Within r2SCAN, Mn2Rh4GaSb (P4/mmm) is found to have a maximum atomic magnetic moment μ_max of 4.00 Bohr magnetons, a spontaneous magnetization of 1.01 T, a magnitude of the spin polarisation P at the Fermi energy of 71 % and an energy advantage of parallel spin alignment over the best alternative arrangement of 20 meV per magnetic atom. KFeN (P4/nmm) was studied in r²SCAN+rVV10, where its maximum atomic magnetic moment μ_max equals 2.65 Bohr magnetons, its spontaneous magnetization equals 0.00 T, its magnitude of the spin polarisation P at the Fermi energy equals 0.0 % and its energy advantage of parallel spin alignment over the best alternative arrangement equals -292.8 meV per magnetic atom. Within r²SCAN+rVV10, NiFeO3 (R32) is found to have a maximum atomic magnetic moment μ_max of 3.19 Bohr magnetons, a spontaneous magnetization of 0.00 T and a magnitude of the spin polarisation P at the Fermi energy of 0.0 %. Within r2SCAN, VSiO4 (I4_1/amd) is found to have a maximum atomic magnetic moment μ_max of 0.87 Bohr magnetons, a spontaneous magnetization of 0.00 T and an energy advantage of parallel spin alignment over the best alternative arrangement of -4 meV per magnetic atom. CsMo2Br6Cl (I4_1/amd) was studied in r²SCAN+U+rVV10, where its maximum atomic magnetic moment μ_max equals 2.19 Bohr magnetons, its spontaneous magnetization equals 0.00 T and its energy advantage of parallel spin alignment over the best alternative arrangement equals -28 meV per magnetic atom. CrCm6O12 (R-3) was studied in r2SCAN, where its maximum atomic magnetic moment μ_max equals 6.09 Bohr magnetons, its spontaneous magnetization equals 1.83 T, its magnitude of the spin polarisation P at the Fermi energy equals 100 % and its energy advantage of parallel spin alignment over the best alternative arrangement equals 16 meV per magnetic atom. Within r2SCAN, GdAu5Cd (I-4m2) is found to have a maximum atomic magnetic moment μ_max of 7.10 Bohr magnetons, a spontaneous magnetization of 0.61 T, a magnitude of the spin polarisation P at the Fermi energy of 8 % and an energy advantage of parallel spin alignment over the best alternative arrangement of 2 meV per magnetic atom. Within r²SCAN+rVV10, W2MoO2Br11 (P-1) (remark: the magnetic order is undecided) is found to have a maximum atomic magnetic moment μ_max of 2.06 Bohr magnetons, a spontaneous magnetization of 0.00 T and an energy advantage of parallel spin alignment over the best alternative arrangement of -195 meV per magnetic atom. Within r2SCAN, K3NdIr2O9 (P6_3/mmc) (remark: 4f moments left out) is found to have a maximum atomic magnetic moment μ_max of 0.98 Bohr magnetons, a spontaneous magnetization of 0.00 T and an energy advantage of parallel spin alignment over the best alternative arrangement of -160.6 meV per magnetic atom. Within r2SCAN, Mn3Al8O18 (R-3) (remark: the magnetic order is undecided) is found to have a maximum atomic magnetic moment μ_max of 2.41 Bohr magnetons, a spontaneous magnetization of 0.14 T and an energy advantage of parallel spin alignment over the best alternative arrangement of -37 meV per magnetic atom. Mn3Cr2I12 (R-3) was studied in r²SCAN+U+rVV10, where its maximum atomic magnetic moment μ_max equals 4.59 Bohr magnetons, its spontaneous magnetization equals 0.44 T and its energy advantage of parallel spin alignment over the best alternative arrangement equals 13 meV per magnetic atom. FeSi (P6/mmm) was studied in r2SCAN, where its maximum atomic magnetic moment μ_max equals 1.67 Bohr magnetons, its spontaneous magnetization equals 0.00 T, its magnitude of the spin polarisation P at the Fermi energy equals 0.0 % and its energy advantage of parallel spin alignment over the best alternative arrangement equals -22.2 meV per magnetic atom. In experiments on FeSi (phase not stated), the saturation moment per atom is 0.1 μB (5 K, disordered alloy, per Fe atom, magnetisation measurements). FePdF5 (Pnna) was studied in r2SCAN, where its maximum atomic magnetic moment μ_max equals 3.91 Bohr magnetons and its spontaneous magnetization equals 0.00 T. Within r²SCAN+U, Rb5Mn3F14 (I4/mmm) (remark: the magnetic order is undecided) is found to have a maximum atomic magnetic moment μ_max of 3.30 Bohr magnetons, a spontaneous magnetization of 0.12 T and an energy advantage of parallel spin alignment over the best alternative arrangement of -17 meV per magnetic atom. Within r2SCAN, NiCo2O2(BO3) (P2/m) is found to have a maximum atomic magnetic moment μ_max of 2.51 Bohr magnetons, a spontaneous magnetization of 0.14 T and an energy advantage of parallel spin alignment over the best alternative arrangement of -20 meV per magnetic atom. Within r²SCAN+U, Cr3F7 (P21/m) is found to have a maximum atomic magnetic moment μ_max of 2.92 Bohr magnetons, a spontaneous magnetization of 0.00 T and an energy advantage of parallel spin alignment over the best alternative arrangement of -61 meV per magnetic atom. Gd2Mo2C3 (C2/m) was studied in r2SCAN, where its maximum atomic magnetic moment μ_max equals 6.96 Bohr magnetons, its spontaneous magnetization equals 0.00 T, its magnitude of the spin polarisation P at the Fermi energy equals 0.0 % and its energy advantage of parallel spin alignment over the best alternative arrangement equals -4 meV per magnetic atom. Within r²SCAN+U, LiTiVO4 (Imma) is found to have a maximum atomic magnetic moment μ_max of 1.51 Bohr magnetons. CuCoF6 (C2/m) was studied in r²SCAN+U, where its maximum atomic magnetic moment μ_max equals 3.07 Bohr magnetons. Within r2SCAN, RbMnZrF7 (Cmcm) (remark: the magnetic order is undecided) is found to have a maximum atomic magnetic moment μ_max of 4.27 Bohr magnetons, a spontaneous magnetization of 0.00 T and an energy advantage of parallel spin alignment over the best alternative arrangement of 0.0 meV per magnetic atom. CeMg8Zn (Cm) was studied in r2SCAN (remark: the magnetic order is undecided), where its maximum atomic magnetic moment μ_max equals 0.77 Bohr magnetons, its spontaneous magnetization equals 0.00 T, its magnitude of the spin polarisation P at the Fermi energy equals 0.0 % and its energy advantage of parallel spin alignment over the best alternative arrangement equals -1 meV per magnetic atom. Mg3NiO4 (C2/c) was studied in r²SCAN+U, where its maximum atomic magnetic moment μ_max equals 1.69 Bohr magnetons, its spontaneous magnetization equals 0.00 T and its energy advantage of parallel spin alignment over the best alternative arrangement equals -2 meV per magnetic atom. Within PBE, CeAgSb2 (P4/nmm) is found to have a maximum atomic magnetic moment μ_max of 0.72 Bohr magnetons, a spontaneous magnetization of 0.00 T, a magnitude of the spin polarisation P at the Fermi energy of 0.0 % and an energy advantage of parallel spin alignment over the best alternative arrangement of -3 meV per magnetic atom. As measured, CeAgSb2 (P4/nmm) has an ordered moment of 0.33 μB (tetragonal ZrCuSi2 type, for Ce, neutron powder diffraction) and a saturation moment per atom of 0.1 μB (tetragonal ZrCuSi2 type, single crystal, 2 K, SQUID magnetometry). Mg3FeO4(OH) (P-3m1) was studied in r²SCAN+rVV10, where its maximum atomic magnetic moment μ_max equals 3.47 Bohr magnetons, its spontaneous magnetization equals 0.00 T and its energy advantage of parallel spin alignment over the best alternative arrangement equals -341 meV per magnetic atom. MnCrTeSeI (Pnma) was studied in r²SCAN+rVV10, where its maximum atomic magnetic moment μ_max equals 4.44 Bohr magnetons, its spontaneous magnetization equals 0.73 T and its energy advantage of parallel spin alignment over the best alternative arrangement equals 9.9 meV per magnetic atom. Within r²SCAN+U, MgV3O4 (I4/mmm) is found to have a maximum atomic magnetic moment μ_max of 2.19 Bohr magnetons, a spontaneous magnetization of 0.00 T and an energy advantage of parallel spin alignment over the best alternative arrangement of -272.6 meV per magnetic atom. Within PBE, Gd2Os2Al (Cmmm) is found to have a maximum atomic magnetic moment μ_max of 7.01 Bohr magnetons, a spontaneous magnetization of 0.00 T, a magnitude of the spin polarisation P at the Fermi energy of 0.0 % and an energy advantage of parallel spin alignment over the best alternative arrangement of -7 meV per magnetic atom. Within r²SCAN+rVV10, Cs4Cu3(SeO3)4 (P-1) (remark: the magnetic order is undecided) is found to have a maximum atomic magnetic moment μ_max of 0.62 Bohr magnetons, a spontaneous magnetization of 0.02 T and an energy advantage of parallel spin alignment over the best alternative arrangement of 0.0 meV per magnetic atom. LuMnCo4 (Cmmm) was studied in r2SCAN, where its maximum atomic magnetic moment μ_max equals 3.42 Bohr magnetons, its spontaneous magnetization equals 1.35 T, its magnitude of the spin polarisation P at the Fermi energy equals 63 % and its energy advantage of parallel spin alignment over the best alternative arrangement equals 112 meV per magnetic atom. Within r2SCAN, Li2FeAlO4 (Pmn2_1) is found to have a maximum atomic magnetic moment μ_max of 3.71 Bohr magnetons, a spontaneous magnetization of 0.00 T and an energy advantage of parallel spin alignment over the best alternative arrangement of -7 meV per magnetic atom. Within r2SCAN, CsTl2Cl6 (F-43m) is found to have a maximum atomic magnetic moment μ_max of 0.14 Bohr magnetons, a spontaneous magnetization of 0.04 T, a magnitude of the spin polarisation P at the Fermi energy of 97 % and an energy advantage of parallel spin alignment over the best alternative arrangement of 10 meV per magnetic atom. KCr2RuO6 (C2221) was studied in r2SCAN (remark: the magnetic order is undecided), where its maximum atomic magnetic moment μ_max equals 2.30 Bohr magnetons, its spontaneous magnetization equals 0.24 T and its energy advantage of parallel spin alignment over the best alternative arrangement equals -124 meV per magnetic atom.